Simulation summary

[DFT (PBE)] Al4CuRh [I422], +2% uniaxial strain parallel to [110]: volume = 15.5 Å³ per atom
[DFT (PBE)] HgZn2SeTe2 [I-4m2]: volume = 29.7 Å³ per atom
[DFT (PBE)] HfN4Ti2W [P3m1], external pressure of 4.5 GPa: volume = 10.1 Å³ per atom
[PET-OMat-S+D3(BJ) (machine-learned potential)] MoS4W [P-6m2]: volume = 17.6 Å³ per atom
[DFT (LDA)] zirconium titanate [Cmmm], +3% uniaxial strain parallel to [001]: volume = 11.4 Å³ per atom
[DFT (LDA)] h-magnesium oxide [P6_3/mmc]: volume = 10.7 Å³ per atom [measured: MgO (Fm-3m): volume = 9.34 Å³/atom (diffraction)]
[DFT (PBEsol)] AgCrO2 [C2/m]: volume = 11.5 Å³ per atom [measured: AgCrO2 (R-3m): volume = 11.90 Å³/atom (diffraction)]
[GFN1-xTB (tight binding)] Nb3ReS4Se4 [P3m1], under biaxial strain of -2% in the (0001) plane (remark: doubtful: it relaxed to a cell whose proportions differ from the given one's by over 8%): volume = 16.5 Å³ per atom